DFT results

MACE-MPA-0 (machine-learned potential) gives Pd3Al (space group P63/mmc) a volume of 15 Å³ per atom. TPSS gives MgLaAgSn2 (space group I-4m2) a density of states within about 0.2 eV of the Fermi level of 0.589 states/eV per atom. PET-OMat-S (machine-learned potential) predicts that lanthanum fluoroselenide (LaSeF) (space group P63/mmc, hexagonal) (under biaxial strain of +2% in the (0001) plane, other dimensions fixed) has an energy relative to the unstrained cell of 10.97 meV/atom and a mean in-plane stress, positive in tension of 3.885 GPa. HSE06 predicts that Cs4Ag4Tl4BiSb3 (space group R3m) has a calculated smallest direct gap of 0.313 eV. rVV10 predicts that C6F4Br2 (space group P21/c, monoclinic) has a hole mass (harmonic mean over directions) of 2.025 m_e. In the lab, unstrained Ni2CuSn (Fm-3m) shows a volume of 13.05 Å³/atom (diffraction). HSEsol predicts that Ni2CuSn (space group Fm-3m) (-1% biaxial strain in the (111) plane) has a volume of 12 Å³ per atom. PET-MAD-S 1.6 (machine-learned potential) predicts that PtP (space group R-3m, rhombohedral) ((0001) biaxial strain, ε = -4.5%) has a volume of 17 Å³ per atom. HSE06+D3 gives LuClAt2 (space group R3m) a calculated band gap of 2.8 eV.